First-principles data

zircon-type VYbO4 / B3LYP / unit-cell parameter a 7.104 Å / unit-cell edge length c 6.281 Å; vs experiment: a = 7.043, c = 6.247 Å
Fe12SrO19 (space group P6_3/mmc) / PBE+U / unit-cell parameter a 5.957 Å / unit-cell edge length c 23.311 Å; vs experiment: a = 5.86, c = 23.03 Å (magnetoplumbite, 298 K)
tetragonal BaO2 (space group I4/mmm) / DFT (PBE) / unit-cell parameter a 3.836 Å / unit-cell edge length c 6.923 Å; vs experiment: a = 3.78 Å (diffraction)
cubic perovskite CoRbF3 / B3LYP / unit-cell parameter a 4.177 Å; vs experiment: a = 4.141 Å
AlB2-type ZrB2 / r2SCAN meta-GGA / unit-cell parameter a 3.167 Å / unit-cell edge length c 3.552 Å; vs experiment: a = 3.172 Å (C32)
CdTe / revTPSS / unit-cell parameter a 6.550 Å; vs experiment: a = 6.482 Å (zincblende, 298 K)
ulexite (NaCaB5O6(OH)6·5H2O) / BEEF-vdW / unit-cell parameter a 6.802 Å / unit-cell edge length b 9.039 Å / unit-cell edge length c 13.142 Å / α 104.97 degrees / β 90.34 degrees / angle between the a and b axes 109.88 degrees
6H-B NiBa3Sb2O9 / PBE+U / unit-cell parameter a 5.870 Å / unit-cell edge length c 14.528 Å; vs experiment: a = 5.837, c = 14.392 Å (diffraction)
Zn2MoO7Se (space group P2_1) / AM05 / unit-cell parameter a 5.131 Å / unit-cell edge length b 8.516 Å / unit-cell edge length c 7.317 Å / β 99.67 degrees
rock-salt LaS (space group Fm-3m) / PBE0 / unit-cell parameter a 5.859 Å; vs experiment: a = 5.854 Å
tetragonal LaC2 (space group I4/mmm) / vdW-DF3-opt2 / unit-cell parameter a 3.913 Å / unit-cell edge length c 6.556 Å; vs experiment: a = 3.93, c = 6.56 Å (C11)
defect chalcopyrite In2HgTe4 / B3LYP / unit-cell parameter a 6.528 Å / unit-cell edge length c 12.852 Å; vs experiment: a = 6.18, c = 12.3 Å
orthorhombic GeS / SCAN / unit-cell parameter a 10.701 Å / unit-cell edge length b 3.610 Å / unit-cell edge length c 4.493 Å; vs experiment: a = 10.481, b = 3.646, c = 4.299 Å (diffraction, on the paper's own axes)
NaBrO3 (space group P213) / optB86b-vdW / unit-cell parameter a 6.684 Å; vs experiment: a = 6.707 Å (303 K, X-ray diffraction)
half-Heusler ZrNiSn (space group F-43m) / HSE06+D3 / unit-cell parameter a 6.010 Å; vs experiment: a = 6.108 Å (laboratory powder XRD)
ilmenite (TiFeO3) / DFT (PBEsol) / unit-cell parameter a 5.020 Å / unit-cell edge length c 13.860 Å; vs experiment: a = 5.083, c = 14.04 Å (ilmenite)